Calculated properties

compound & symmetry & system & theory & remark & result & lab value \\
\hline
hexagonal BaPdAs & P$\bar{6}$m2 & - & HISS & - & density of states within about 0.2 eV of the Fermi level 0.315 states/eV per atom; mean Fermi velocity 7.866 10⁵ m/s & - \\
monoclinic KNb$_3$O$_8$ & P2$_1$/m & zirconium dopant on a niobium site (4-fold site), 1/12 substitution & r²SCAN+D3(BJ) & - & computed widest gap near the Fermi level 2.887 eV; computed gap between filled and empty levels 0.000 eV & undoped KNb3O8 (Cmcm): band gap 3.7 eV (powder) \\
tetragonal Au$_5$Cu$_3$ & P4/mmm & (110) face, 6.0 Å thick film & AM05 & - & work function 4.96 eV & - \\
orthorhombic ZrSnS$_3$Se & Pmn2$_1$ & indium dopant on a tin site, 1/4 substitution & r2SCAN & doubtful: it includes the strain energy of another functional's geometry & substitution energy 0.36 eV & - \\
cubic Ti$_6$ZnBi & Pm$\bar{3}$ & indium dopant on a bismuth site, 1/4 substitution & HSE06 & - & density of states within about 0.4 eV of the Fermi level 0.976 states/eV per atom & - \\
hexagonal Ba$_5$Al$_6$ & P$\bar{6}$m2 & potassium dopant on a barium site (5-fold site), 1/15 substitution & HSE06 & - & density of states within about 0.4 eV of the Fermi level 0.536 states/eV per atom & - \\
Ru3Co2Ni & P3m1 & (11-20) surface, 7.9 Å film & HSE06 & doubtful & work function 4.26 eV & - \\
Ti3Si & Pm-3n & neutral Si vacancy, 32-atom cell & r2SCAN & - & mean outward shift of the defect site's first shell of neighbours 0.047 Å; largest shift of a host atom 0.061 Å & - \\